Computed values

[r²SCAN+rVV10] monoclinic Cu2GeS2Se (Cc): bulk modulus = 81 GPa
[r2SCAN meta-GGA] cubic Ge7Ni16Zr6 (Fm-3m): bulk modulus = 190 GPa
[r2SCAN meta-GGA] orthorhombic In3N2Sc7 (Cmmm): bulk modulus = 97 GPa
[DFT-LDA] Ta5Mo (P4/mmm): bulk modulus = 230 GPa
[r²SCAN+rVV10] indium antimonide-IV (Cmcm): bulk modulus = 43 GPa; vs experimental value: InSb (zincblende, F-43m): bulk modulus 47 GPa
[r2SCAN meta-GGA] monoclinic TiV (P21/m): bulk modulus = 111 GPa
[DFT (PBEsol)] tetragonal GaHfV (I4/mmm): bulk modulus = 151 GPa
[r²SCAN+rVV10] orthorhombic CaCuGe3Sr (Fmmm): bulk modulus = 63 GPa
[DFT (PBEsol)] rhombohedral Hf12N7Ti (R-3): bulk modulus = 187 GPa
[r2SCAN meta-GGA] Y2Ag3 (I4/mmm): bulk modulus = 77 GPa
[r2SCAN meta-GGA] tetragonal Ge3Nb5: bulk modulus = 190 GPa
[r2SCAN meta-GGA] monoclinic Ca2GaNSn (P21/m): bulk modulus = 53 GPa
[r2SCAN meta-GGA] orthorhombic AlLa2Zn5 (Amm2): bulk modulus = 68 GPa
[r2SCAN meta-GGA] Ca2TcN3 (C2/c): bulk modulus = 120 GPa
[r²SCAN+U] triclinic O10RaV4 (P-1): bulk modulus = 97 GPa
[r2SCAN meta-GGA] tetragonal Ir3Ti4W (I4/mmm): bulk modulus = 235 GPa
[r²SCAN+rVV10] AuCN (P6mm): bulk modulus = 64 GPa
[r²SCAN+rVV10] tetragonal As16Cd4In8MnSn3 (I-4m2): bulk modulus = 58 GPa
[r2SCAN meta-GGA] cubic TiS2 (Fd-3m): bulk modulus = 54 GPa; vs experimental value: TiS2 (P-3m1): bulk modulus 45.9 GPa (by x-ray diffraction under pressure)
[r2SCAN meta-GGA] La2Pd2Ga (Immm): bulk modulus = 83 GPa
[r²SCAN+rVV10] rhombohedral thulium aluminum borate (R32): bulk modulus = 213 GPa
[r2SCAN meta-GGA] rhombohedral CsHNO2P (R-3): bulk modulus = 28 GPa
[DFT (PBEsol)] tetragonal GaInTe2 (I4/mcm): bulk modulus = 29 GPa
[r2SCAN meta-GGA] orthorhombic hafnium disilicide (Fddd): bulk modulus = 141 GPa
[r²SCAN+U] Ni2Mn3O8 (R-3m): bulk modulus = 122 GPa
[r2SCAN meta-GGA] triclinic Ca12CrO32V7 (P1): bulk modulus = 100 GPa
[r2SCAN meta-GGA] tetragonal Pt5Sc4Sr (P4/mmm): bulk modulus = 120 GPa
[r2SCAN meta-GGA] monoclinic As7Ca8F8Mg8NO32 (C2): bulk modulus = 93 GPa
[r²SCAN+rVV10] Sr(N3)2 (P21/m): bulk modulus = 50 GPa; vs experimental value: Sr(N3)2 (Fddd): bulk modulus 49.1 GPa
[r2SCAN meta-GGA] Cr3GeN (P-421m): bulk modulus = 126 GPa
[r2SCAN meta-GGA] triclinic Hg3Mg8OsS12 (P1): bulk modulus = 58 GPa
[r2SCAN meta-GGA] orthorhombic CuPd2Sr3 (Pnma): bulk modulus = 37 GPa